We ran PET-MAD-S 1.6 (machine-learned potential) on Be8CoIrAl2 (P-4m2) (at 1.5 GPa) and found that its volume is 9.0 Å³ per atom.
When Au₂Cu₂O₃ (I4₁/amd) is calculated with r2SCAN (remark: doubtful), the density of states within about 0.4 eV of the Fermi level is 0.213 states/eV per atom and the largest spin moment on one atom is 0.603 μB.
We ran HISS on CaNi₄Sb₂ (R3̄m) and found that its calculated band gap is 0.00 eV.
When cubic perovskite KYbF₃ is calculated with HLE17, the mean electron effective mass is 0.59 electron masses.
When Pb4CdSe5 (R-3m) is calculated with r2SCAN (remark: doubtful), the mean electron effective mass is 0.16 electron masses.
We ran PBEsol+DMFT on Ru₄IrCoSi₂ (P4̄m2) and found that its largest lasting moment of a d shell in the paramagnet is 0.588 μB, its largest instantaneous moment of a d shell is 1.559 μB and its mass enhancement of the quasiparticles is 1.461.
We ran r2SCAN on MoCu₃S₄ (Imm2) and found that its density of states within about 0.4 eV of the Fermi level is 0.382 states/eV per atom, its spin polarisation near the Fermi level is 15.41 %, its largest spin moment on one atom is 0.565 μB and its energy relative to the P-43m order is 58.69 meV/atom.
We ran optPBE-vdW on La₂CoRu₂Ni (C2/m) and found that its calculated band gap is 0.00 eV.
When ordered Hf₀.₂₅Zr₀.₇₅P (P3̄m1) (P-3m1 order with 5% unlike pairs) is calculated with PBEsol, the density of states within about 0.4 eV of the Fermi level is 0.290 states/eV per atom and the energy relative to the P3m1 order is 0.891 meV/atom.
We ran r2SCAN on Mo3Al2C (P4132) (-1.6% uniaxial strain along [111]) and found that its volume is 13.3 Å³ per atom.
When copper nitride (Pm3̄m) (-0.8% biaxial strain in the (110) plane) is calculated with r²SCAN+D3(BJ)-ATM, the volume is 13.3 Å³ per atom. In experiments on unstrained Cu3N (Pm-3m), the volume is 13.87 Å³/atom (diffraction).
We ran PBEsol+D3(BJ) on C6H4N2S4 (P21/c) (remark: doubtful: the gap is so narrow that the bands may be crossed or inverted) and found that its calculated smallest direct gap is 0.141 eV.
When YOs₃B₂ (P6/mmm) is calculated with r2SCAN, the formation energy is -0.38 eV per atom.
We ran SCAN on ordered Mg₀.₂₅Hg₀.₇₅Se₀.₇₅Te₀.₂₅ (Pmm2) and found that its calculated band gap is 0.00 eV.
We ran r2SCAN on cesium lead bromide (P4/mbm) (-3% uniaxial strain along [100]) and found that its volume is 40.4 Å³ per atom. In experiments on unstrained CsPbBr3 (Pnma), the volume is 39.83 Å³/atom (diffraction).
When Hf2VAl (P4/mmm) is calculated with r2SCAN, the density is 9.757 g/cm³, the mean distance to the nearest neighbour is 2.873 Å, the lattice constant a is 3.373 Å, the lattice constant c is 6.507 Å and the mean distance from the Al site to its 14 nearest neighbours is 3.094 Å.
We ran r²SCANh on ytterbium(II) iodide (Pnnm) and found that its onset of strong absorption (10 per μm) is 5.620 eV, its reflectance at 589 nm is 10.60 %, its refractive index at 589 nm is 1.965, its extinction coefficient at 589 nm is 0.000, its refractive index at 193 nm is 2.701 and its extinction coefficient at 193 nm is 1.070.
When HfMn₂As₂ (I4/mmm) (+1% biaxial strain in the (110) plane) is calculated with PBEsol, the density of states within about 0.2 eV of the Fermi level is 0.851 states/eV per atom, the energy relative to the unstrained cell is 2.287 meV/atom and the mean in-plane stress, positive in tension is 2.376 GPa.
When LaCoSi (P4/nmm) is calculated with TM, the formation energy is -0.74 eV per atom.
We ran LDA on CsSrCaO₆Br (R3) (on the lattice of CsSrCaO6I) and found that its mean electron effective mass is 0.67 electron masses.
We ran r²SCAN+D3(BJ) on C₂I₄O₂Pt₂ (C2/c) (at 4 GPa) and found that its hole mass (harmonic mean over directions) is 1.456 m_e.
We ran MGGAC on LiAgAlInS₄ (I4̄) and found that its hole mass (harmonic mean over directions) is 1.742 m_e.
When Au5Co (Cmmm) is calculated with SevenNet-0 (machine-learned potential), the volume is 17.2 Å³ per atom.
We ran PBEsol on CoNi₂Pd (P4/mmm) (on the lattice of CoPt2Pd) and found that its density of states within about 0.2 eV of the Fermi level is 1.351 states/eV per atom, its mean Fermi velocity is 2.692 10⁵ m/s, its spin polarisation near the Fermi level is -69.94 %, its largest spin moment on one atom is 1.913 μB, its magnetocrystalline anisotropy (positive for an easy axis) is -0.073 meV/atom and its magnetocrystalline anisotropy per volume (positive for an easy axis) is -0.849 MJ/m³.
We ran LDA on CuCo₂GaTe₄ (I4̄2m) (remark: not the ground state; doubtful) and found that its density of states within about 0.2 eV of the Fermi level is 0.899 states/eV per atom.
We ran PET-OMAD-S (machine-learned potential) on NbTa₄PtAl₂ (Pm) (remark: without LO-TO splitting) and found that its highest zone-center phonon frequency is 328 cm⁻¹.
We ran WC on Cd₆S₂SeTe₃ (Cm) (remark: doubtful: the gap is so narrow that the bands may be inverted) and found that its hole mass (harmonic mean over directions) is 0.110 m_e.
When MgHg2Zn3Se6 (Pmm2) is calculated with GLLB-SC, the mean electron effective mass is 0.09 electron masses.
We ran PET-MAD-S 1.6 (machine-learned potential) on Ta₂Pt₃ (Cmcm) and found that its lowest optical phonon at the zone centre (negative if imaginary) is 70.46 cm⁻¹.
We ran HSE06 on TiW₂CrN₄ (P3m1) (P3m1 order with 9% unlike pairs) and found that its calculated band gap is 0.00 eV.
When BaPbAl₄S₈ (P422) (+3% biaxial strain in the (100) plane, other dimensions held) is calculated with Hartree-Fock, the calculated smallest direct gap is 10.11 eV.
We ran r2SCAN on Sr₃Sc₂TiO₉ (P3̄m1) and found that its volume is 13.2 Å³ per atom.